Crystal & Space group & System & Functional & Remark & Result & measured \\
\hline
RhPd$_2$Cu$_5$ & I4/mmm, #139 & - & DFT (r2SCAN) & - & electronic DOS in a window of about ±0.4 eV centered on the Fermi energy 0.865 states/eV per atom & - \\
LiLa$_2$FeO$_6$ & R$\bar{3}$, #148 & substitutional In on the Li site, 1/4 substitution & r2SCAN+rVV10 & not the ground state & M$_{tot}$ per cell 12 Bohr magnetons; maximum spin magnetic moment on a single atom 2.758 Bohr magnetons & - \\
ZrCu$_4$Al$_8$ & C2/m, #12 & substitutional Cd on the Al site (12-fold site), 1/16 substitution & PET-OMAD-S (machine-learned potential) & - & ΔE$_{sub}$ 0.40 eV & - \\
Na$_2$TeO$_3$ & P2$_1$/c, #14 & substitutional Se on the O site (site 3 of 3), 1/24 substitution & SevenNet-l3i5 (machine-learned potential) & - & ΔE$_{sub}$ 2.77 eV & - \\
Sc$_4$Pd$_2$AuGa & R$\bar{3}$m, #166 & - & DFT (PBEsol) & - & softest optical mode frequency at q = 0 (negative if unstable) 36.60 cm^-1 & - \\
ZnGeN$_2$ (110) surface & I$\bar{4}$2d, #122 & 9.6 Å thin film & hybrid DFT (HSE06) & - & calculated lowest direct bandgap 2.758 eV & bulk ZnGeN2 (beta-NaFeO2-type orthorhombic, Pna21): band gap 3.4 eV (powder, UV-vis diffuse reflectance) \\
TaCo (110) surface & Cmcm, #63 & 12.7 Å thin film & WC & doubtful: it includes the strain energy of another functional's geometry & surface energy σ 3.06 J/m2 & - \\
MgZn2Hg2S3Se2 & C2 & - & hybrid DFT (HSE06) & - & ΔE$_{mix}$ vs. I$\bar{4}$m2 MgZn$_4$S$_3$Se$_2$ and I$\bar{4}$m2 MgHg$_4$S$_3$Se$_2$ 3.004 meV per atom & - \\